formula & symmetry & system & functional & remark & result & lab value \\
\hline
Mg3Zn5O8 & Pm & - & WC & - & cell volume per atom 12.4 Å³ per atom & - \\
Ag2 Cu1 Sn1 & P3m1 & external pressure of 2 GPa & MACE-MPA-0 (machine-learned potential) & - & cell volume per atom 18.4 Å³ per atom & - \\
WSTe & Pm & - & HSE06@PBE & - & computed E$_{gap}$ 1.03 eV & - \\
Ge1 Ni2 Si1 & Pmm2 & +2.4% strain along [001], no Poisson relaxation & DFT (PBEsol) & - & DOS near E$_F$ (about ±0.2 eV) 0.320 states/eV per atom; mean carrier speed at the Fermi energy 5.814 10⁵ m/s; σ (uniaxial, tension positive) 7.694 GPa & - \\
zinc-blende GaN & F-43m & - & DFT (PBEsol) & - & arithmetic mean of the Voigt and Reuss shear moduli 105.7 GPa; isotropic Young's modulus in the Voigt–Reuss–Hill (VRH) scheme 267.1 GPa; elastic stiffness coefficient c$_{11}$ 270.4 GPa; elastic stiffness coefficient c$_{12}$ 147.2 GPa; elastic stiffness coefficient c$_{44}$ 151.6 GPa & C11 285 GPa (4.7 K, picosecond acoustics); GaN (F-43m): Young's modulus 293 GPa (film, Berkovich nanoindentation), C12 149 GPa (film, 515 nm, 295 K, surface Brillouin scattering), C44 157.7 GPa (film, 515 nm, 295 K, surface Brillouin scattering); GaN (P63mc): shear modulus 118 GPa \\
ReO3-type AlF$_3$ & - & biaxially strained by -3% in the (001) plane, cell otherwise fixed & DFT-LDA & - & m$_e$* 0.58 m0 & - \\
AlB3N4 & P-6m2 & at 2 GPa & rev-vdW-DF2 & - & computed E$_{gap}$ 0.00 eV & - \\
Ce1 Pt1 Si2 & Cmcm & under biaxial strain of +1% in the (100) plane & DFT (PBE) & - & longest Si bond length in the first coordination shell 2.458 Å; strain component in the direction normal to (100) -0.901 % & - \\
SrInMnO4 & I4mm & - & CHGNet 0.3.0 (machine-learned potential) & not the ground state; without LO-TO splitting & ω$_{max}$(Γ) 590 1/cm & - \\
Co1 Li1 O4 Sn1 & Imma & - & PBE+U & - & magnetic moment 0.00 μB per atom & - \\
Ca1 Ge1 Li2 O4 & I$\bar{4}$2m & - & r2SCAN+rVV10 & - & hole effective mass (harmonic mean over directions) 2.101 m0 & - \\
NbW3Se5Te3 & Cm & +3% biaxial strain in the (100) plane, other dimensions held & PBE+D3(BJ) & - & mean nearest-neighbour (NN) spacing 2.608 Å; smallest first-neighbour distance of tellurium 2.728 Å; longest Te bond length in the first coordination shell 2.740 Å & - \\
Mo1 N2 Ti1 & R$\bar{3}$m & - & r2SCAN meta-GGA & - & DOS near E$_F$ (about ±0.2 eV) 0.527 states/eV per atom; mean carrier speed at the Fermi energy 5.291 10⁵ m/s & - \\
Mo3WTe8 & Imm2 & +1% biaxial strain in the (010) plane & r2SCAN+rVV10 & - & cell volume per atom 26.2 Å³ per atom & - \\
anticotunnite Cs$_2$Se & - & input space group Pnma, No. 62 & r2SCAN meta-GGA & - & cell volume per atom 44.9 Å³ per atom & - \\
Ge1 Si1 Ta6 & Pm$\bar{3}$ & - & DFT (PBEsol) & - & cell volume per atom 16.5 Å³ per atom & - \\
Cd1 Mn1 Se2 & R$\bar{3}$m & uniaxial strain ε = +1.5% along [0001] & MACE-MPA-0 (machine-learned potential) & - & total energy per atom referenced to zero strain 1.017 meV atom⁻¹; σ (uniaxial, tension positive) 0.990 GPa & - \\
La1 S6 Ti2 Y1 & Fm$\bar{3}$m & - & revPBE & - & enthalpy of formation -1.45 eV atom⁻¹ & - \\
RbGaCuN2 & P-4m2 & - & DFT (PBE) & - & DOS near E$_F$ (about ±0.2 eV) 0.763 states/eV per atom & - \\
Al4 Cd1 O8 Sn1 & F$\bar{4}$3m & same cell size and shape as CdZnAl$_4$O$_8$ & DFT (PBE) & - & computed min. direct gap 1.565 eV & - \\
WMoO6 & Pm & +2% biaxial strain in the (001) plane, other dimensions held & rev-vdW-DF2 & doubtful & hole effective mass (harmonic mean over directions) 1.907 m0 & - \\
Cd1 Hg5 S6 & Pm & under biaxial strain of -2.25% in the (001) plane & PBE0 & - & computed E$_{gap}$ 1.21 eV & - \\
zinc blende AlP & F$\bar{4}$3m & - & GW (G0W0 from PBEsol) & - & computed E$_{gap}$ 2.30 eV & band gap 2.43 eV (zincblende, 300 K, indirect) \\
Al1 Ga1 P2 & P3m1 & - & r2SCAN meta-GGA & - & hole effective mass (harmonic mean over directions) 0.344 m0 & - \\
Al1 Co1 Pt1 & P3m1 & - & PW91 & - & magnetic moment 0.25 μB per atom & - \\
Li1 Na1 O2 V1 & Cm & - & DFT (PBE) & - & enthalpy of formation -1.71 eV atom⁻¹ & - \\
Ag1 Li3 & Fm$\bar{3}$m & under biaxial strain of +2.4% in the (001) plane & PBE+D3(BJ) & - & cell volume per atom 15.3 Å³ per atom & - \\
LiFeP & P4/nmm & +3% uniaxial strain along [001], other dimensions held & r2SCAN meta-GGA & - & DOS near E$_F$ (about ±0.2 eV) 0.485 states/eV per atom; σ (uniaxial, tension positive) 3.051 GPa & - \\
N2 Si1 Zn1 & R3m & uniaxial strain ε = -2.25% along [11$\bar{2}$0] & DFT (PBEsol) & - & computed min. direct gap 0.650 eV & - \\
C2 Si1 Zr1 & P6$_3$mc & - & DFT (PBEsol) & - & cell volume per atom 13.1 Å³ per atom & - \\
HfZrN2 & P-6m2 & - & DFT (PBE) & - & enthalpy of formation -1.71 eV atom⁻¹ & - \\
La1 Lu1 O3 & P3m1 & under biaxial strain of +2.4% in the (0001) plane & TPSS & - & cell volume per atom 14.8 Å³ per atom & - \\